crystal & symmetry & method & result & lab value \\
\hline
MgSnN2 & Pna21 & HSE06 & computed direct band gap 2.32 eV; crystallographic density Dx 5.13 g/cm³; formation energy ΔEcp relative to the most competing phases -35 meV/atom & MgSnN2 (alloy, Fm-3m): band gap = 2.3 eV \\
GaAl4Sb5 & R3m & HSE06 & computed direct band gap 1.34 eV; computed electronic band gap Eg with SOC included 1.11 eV; crystallographic density Dx 4.46 g/cm³; formation energy ΔEcp relative to the most competing phases 1 meV/atom & Al0.8Ga0.2Sb (alloy, F-43m): band gap = 1.49 eV (300 K, cast ingot, p-type 8.6e17 to 2.8e18 cm-3, optical) \\
GeAs4S7 & P-3m1 & HSE06+D3 & computed direct band gap 0.85 eV; crystallographic density Dx 4.30 g/cm³; formation energy ΔEcp relative to the most competing phases 125 meV/atom & - \\
AgIn5Te8 & P-42m & HSE06 & computed direct band gap 1.09 eV & AgIn5Te8 (alloy, I-42m): band gap = 0.99 eV (UV-vis absorption) \\
ilmenite-type calcium metastannate & - & HSE06+D3 & computed direct band gap 5.31 eV; computed electronic band gap Eg with SOC included 5.02 eV; crystallographic density Dx 5.28 g/cm³; formation energy ΔEcp relative to the most competing phases 23 meV/atom & band gap = 4.4 eV (powder, optical absorption); CaSnO3 (perovskite type, Pnma): density = 5.572 g/cm³ (X-ray cell volume) \\
lutetium sesquisulfide (Lu2S3) & R-3c & PBE0 & computed direct band gap 4.59 eV; crystallographic density Dx 6.19 g/cm³; formation energy ΔEcp relative to the most competing phases 14 meV/atom & density = 6.26 g/cm³ (corundum) \\
c-diindium trioxide & - & r2SCANh & computed direct band gap 2.49 eV; crystallographic density Dx 7.11 g/cm³; formation energy ΔEcp relative to the most competing phases -537 meV/atom & band gap = 2.8 eV (cubic), density = 7.18 g/cm³ (cubic, 298 K) \\
LiLuO2 & I4_1/amd & HSE06 & computed direct band gap 5.90 eV & - \\
Bi2GeTe4 & R-3m & HSE06 & computed direct band gap 1.03 eV & band gap = 0.19 eV (trigonal) \\
Ba4Sb2O & I4mm & HSE06 & computed direct band gap 1.17 eV & - \\
half-Heusler LaPdBi & - & HSE06 & computed direct band gap 0.85 eV & - \\
BaLu2O4 & Pnma & HSE06 & computed direct band gap 4.69 eV & - \\
BaSn3S4 & Pm & r2SCAN & computed direct band gap 1.08 eV & - \\
Mg2Sn2As3P & C2 & HSE06 & computed direct band gap 1.43 eV & - \\
CuIn2AsTe2 & I-4m2 & HSE06 & computed direct band gap 0.60 eV; crystallographic density Dx 5.78 g/cm³; formation energy ΔEcp relative to the most competing phases 3 meV/atom & - \\
Cu2SiTe3 & Cmc2_1 & HSE06 & computed direct band gap 1.36 eV & - \\
Bi2Mg4O9 & P-3c1 & HSE06 & computed direct band gap 3.03 eV; computed electronic band gap Eg with SOC included 3.05 eV; crystallographic density Dx 6.40 g/cm³; formation energy ΔEcp relative to the most competing phases 20 meV/atom & - \\
B20 RuGe & P213 & HSE06 & computed direct band gap 0.70 eV; crystallographic density Dx 10.26 g/cm³; formation energy ΔEcp relative to the most competing phases -46 meV/atom & band gap = 0.15 eV (B20 cubic, ceramic, electrical resistivity) \\
CrP2O7 & P2_1 & HSE06 & computed direct band gap 2.11 eV & - \\
HgZnSeS & R3m & HSE06 & computed direct band gap 1.17 eV; crystallographic density Dx 6.39 g/cm³; formation energy ΔEcp relative to the most competing phases 69 meV/atom & - \\
SrCu(PO4)F & P212121 & r2SCAN+U & computed direct band gap 2.24 eV & - \\
Ag2CdO4 & I41/amd & HSE06 & computed direct band gap 2.27 eV & - \\
NaTa3O8 & Ibam & HSE06 & computed direct band gap 4.44 eV & - \\
InGeSe & R-3m & HSE06 & computed direct band gap 0.79 eV & - \\